Simulation summary

Within mBEEF, Ta₂NbMo₃ (R3̄m, No. 166) (at the lattice parameters of Hf₂NbMo₃) is found to have a D(E) averaged from about 0.2 eV below to about 0.2 eV above E_F of 0.704 states/eV per atom. Cs2PtTe2 (Immm) was studied in PBEsol, where its volumetric mass density equals 6.434 g/cm3, its mean nearest-neighbor separation equals 3.089 Å, its unit cell dimension a equals 4.037 Å, its unit-cell parameter b equals 8.214 Å, its lattice constant c equals 11.15 Å and its ⟨d_NN⟩ (Pt site, 4-fold coordination) equals 2.644 Å. In₄GaP₃As₂ (Imm2, No. 44) (+2% (001) biaxial strain) was studied in LDA (remark: doubtful: the gap is so narrow that the bands may be crossed or inverted), where its theoretical E_gap equals 0.06 eV. HfTi₂PdNi₃P₄ (Pm, No. 6) (at 8 GPa) was studied in optB88-vdW, where its D(E) averaged from about 0.4 eV below to about 0.4 eV above E_F equals 0.366 states/eV per atom. Within MACE-MPA-0 (machine-learned potential), Ca₅Pt₄ (C2/m, No. 12) is found to have a mean atomic volume of 24.3 Å3/atom. HfZrPd₁₂In₂ (I4/mmm, No. 139) was studied in PBEsol, where its second-order elastic constant C33 equals 243.1 GPa, its second-order elastic constant C44 equals 98.48 GPa, its polycrystalline Poisson's ratio ν (Hill average) equals 0.323, its aggregate compressional wave velocity V_P equals 4.889 km/s, its isotropic aggregate V_S equals 2.502 km/s and its elastic Debye temperature θ_D equals 333.9 K. WCrOs (Imma) was studied in AM05, where its D(E) averaged from about 0.2 eV below to about 0.2 eV above E_F equals 0.897 states/eV per atom. Within r2SCAN, CdO (P63mc) is found to have a strong-absorption edge at α = 10 × 10⁴ cm⁻¹ of 1.729 eV, a reflectance R at λ = 589 nm of 13.30 %, a refractive index at 589 nm of 1.960, an extinction coefficient at 589 nm of 0.530, a refractive index at 193 nm of 1.673 and an extinction coefficient at 193 nm of 0.587. In experiments on CdO (Fm-3m), the refractive index is 2.49 (at 670.8 nm, 298 K). Sn2TeO6 (P-31m) was studied in r2SCAN+D3(BJ), where its second-order elastic constant C13 equals 17.34 GPa, its second-order elastic constant C33 equals 35.19 GPa, its second-order elastic constant C44 equals 8.28 GPa and its polycrystalline Poisson's ratio ν (Hill average) equals 0.266. NbW₃S₃Se₅ (P3m1, No. 156) (at 3 GPa) was studied in OFR2, where its D(E) averaged from about 0.4 eV below to about 0.4 eV above E_F equals 0.228 states/eV per atom. Within DD-RSH-CAM, MgGeO₃ (P2₁/m, No. 11) (at 2 GPa) is found to have a theoretical lowest direct bandgap of 7.535 eV. When MgGeO3 (Pbca) at ambient pressure is measured, the optical gap is 5.68 eV (polycrystal, 295 K, diffuse reflectance). Within optB88-vdW+U+SOC, NdPt₂SiGe (I4mm, No. 107) is found to have a D(E) averaged from about 0.2 eV below to about 0.2 eV above E_F of 0.645 states/eV per atom, a maximum site-projected spin moment of 2.829 μB and a magnitude of the largest atomic orbital magnetic moment of 0.690 μB.